When HfSi2 (Cmcm) is measured, the work function is 4.51 eV (298 K).
Task: estimate the PBEsol result for an orthorhombic HfSi2(100) slab in No. 70 (thickness t = 5.0 Å).
Answer: work function 3.72 eV

Task: estimate the PBEsol result for a V_Ga^{0} center in rhombohedral ordered Ga0.5Al0.5P in No. 160 (relative to the pure elements, supercell of 28 atoms).
Answer: defect formation enthalpy ΔHf 3.10 eV

Q: What does r2SCAN give for a neutral Ge-on-Si antisite (next to 1 Ge, 3 Mo, 4 Si and 2 W) in W2MoGe2Si4 in Fmm2 (27-atom cell)?
A: The DOS within ~0.4 eV of EF is 0.133 states/eV per atom.

As measured, GaPO4 (P3121) has a = 4.899, c = 11.034 Å (low-quartz) and a density of 3.54 g/cm³ (trigonal (quartz form), X-ray density).
Task: estimate the r2SCAN result for alpha-GaPO4 in No. 152.
Answer: unit-cell parameter a 4.905 angstrom, unit cell dimension c 11.08 angstrom, density 3.553 g/cc, ⟨dNN⟩ 1.582 angstrom and average distance between P and its 4 nearest neighbours 1.535 angstrom

Task: estimate the LDA result for orthorhombic NiFeSi2 in No. 31 (remark: doubtful: it includes the strain energy of another functional's geometry).
Answer: ΔEf -0.60 eV atom⁻¹

Task: estimate the LDA result for a N_C center (site 3 of 5) in rhombohedral ordered Sn0.2Si0.8C in No. 160 (substituted fraction x = 1/20).
Answer: substitutional energy -0.41 eV

Q: What does LDA give for a 2D slab of AlIn5Te6 (remark: doubtful)?
A: The ionization potential is 5.54 eV.

Task: estimate the PBE+D3(BJ) result for a 2D slab of hexagonal NbSe2 in No. 194 (3-layer-thick film).
Answer: energy of cleavage 0.59 J/m2

Q: What does PBE give for monoclinic Sc2GaInO6 in No. 8?
A: The electron effective mass is 0.39 m_e.

Task: estimate the PBEsol result for a rutile TiO2(100) slab in No. 136 (thickness t = 6.9 Å).
Answer: ⟨dNN⟩ 1.867 angstrom, z_max − z_min of the slab's atomic positions 6.457 angstrom and smallest interatomic separation 1.840 angstrom

In experiments on HgS (F-43m), the volume is 25.05 Å³/atom (diffraction).
Task: estimate the Stillinger-Weber (force field) result for HgS in P63mc.
Answer: mean atomic volume 25.1 Å^3/atom

Q: What does PBE give for a V_Ca^{0} center in hexagonal Ga2CaP2 in No. 194 (relative to the pure elements, supercell of 30 atoms)?
A: The defect formation enthalpy ΔHf is 3.32 eV.

Task: estimate the LDA result for rhombohedral Al2Ga2InAs5 in No. 160.
Answer: unit-cell parameter a 4.036 angstrom and unit cell dimension c 49.55 angstrom

Q: What does HSE06 give for a chalcopyrite TlCuSe2(110) slab (thickness t = 8.3 Å)?
A: The ionization potential is 5.40 eV.

Q: What does BLYP give for an orthorhombic SnCu2Ag(001) slab in No. 63 (thickness t = 6.6 Å) (remark: doubtful: it includes the strain energy of another functional's geometry)?
A: The surface energy σ is 0.35 J/m2.

Task: estimate the optB88-vdW result for rhombohedral ordered NiSe0.5Te0.5 in No. 160.
Answer: calculated E_gap 0.00 eV

In the lab, MgZn3O4 (alloy, P63mc) shows a band gap of 3.83 eV (film, optical absorption).
Task: estimate the HSEsol result for the (11-20) surface of MgZn3O4 in R3m (8.1 Å film).
Answer: calculated E_gap 3.17 eV

As measured, CdSe (P63mc) has an electron affinity of 4.95 eV (approximate value).
Task: estimate the LDA result for the (10-10) surface of cadmoselite (CdSe) (thickness t = 7.6 Å).
Answer: CBM depth below vacuum 4.75 eV

Task: estimate the r2SCAN result for hexagonal MoCrCN in No. 187.
Answer: elastic stiffness coefficient c33 852.9 GPa, elastic stiffness coefficient c44 260.7 GPa, ν_VRH 0.217, longitudinal sound velocity vl (polycrystalline) 9.391 km s⁻¹, transverse sound velocity vt of the polycrystalline aggregate 5.646 km s⁻¹ and Debye temperature derived from elastic moduli 889.4 K

Q: What does EAM (force field) give for a rhombohedral ordered W0.25Mo0.75(0001) slab in No. 166 (thickness t = 5.5 Å)?
A: The surface energy σ is 2.91 J/m2.

Task: estimate the rSCAN result for SnCsI2Br perovskite in No. 123.
Answer: electron effective mass 0.09 m_e

Q: What does PBE+D3(BJ) give for monoclinic Bi2Sb2SeTe5 in No. 8?
A: The mean atomic volume is 31.7 Å^3/atom.

Task: estimate the PBE+D3(BJ) result for a neutral Sr vacancy in SrCd in Pm-3m (32-atom cell).
Answer: DOS within ~0.4 eV of EF 0.752 states/eV per atom

Experiment gives CaO (Fm-3m) a mean surface energy of 1.31 J/m² (298 K, surface enthalpy).
Q: What does PBE give for a CaO(110) slab (thickness t = 3.4 Å)?
A: The surface energy σ is 1.15 J/m2.

Q: What does r2SCAN give for an orthorhombic MgGeP2(010) slab in No. 33 (thickness t = 4.1 Å)?
A: The ionization potential is 5.96 eV.

Q: What does MACE-MPA-0 (machine-learned potential) give for Li4Cd2SnPd in P4/mmm?
A: The mean atomic volume is 17.3 Å^3/atom.

Q: What does optB88-vdW give for the (110) surface of PtAgCuZn in Pmm2 (4.5 Å film)?
A: The DOS within ~0.2 eV of EF is 0.394 states/eV per atom.

Q: What does r²SCAN+rVV10 give for orthorhombic W2MoO9 in No. 65 (remark: doubtful)?
A: The electron effective mass is 0.26 m_e.

Q: What does HSE06 give for a 2D slab of rhombohedral Pt3SeS5 in No. 146 (2-layer-thick film)?
A: The calculated E_gap is 1.33 eV.

Q: What does r2SCAN give for monoclinic ordered Ga0.4Al0.6As in No. 8?
A: The unit-cell parameter a is 6.951 angstrom, the cell parameter along the b axis is 4.013 angstrom and the unit cell dimension c is 16.54 angstrom.

Q: What does HSE06 give for a trigonal ordered LiCl0.5Br0.5(11-20) slab in No. 156 (thickness t = 4.0 Å)?
A: The calculated E_gap is 6.69 eV.

Q: What does PBE give for a rhombohedral ordered Mg0.2Hg0.8S(11-20) slab in No. 160 (thickness t = 4.2 Å)?
A: The ⟨dNN⟩ is 2.464 angstrom, the z_max − z_min of the slab's atomic positions is 2.502 angstrom and the smallest interatomic separation is 2.383 angstrom.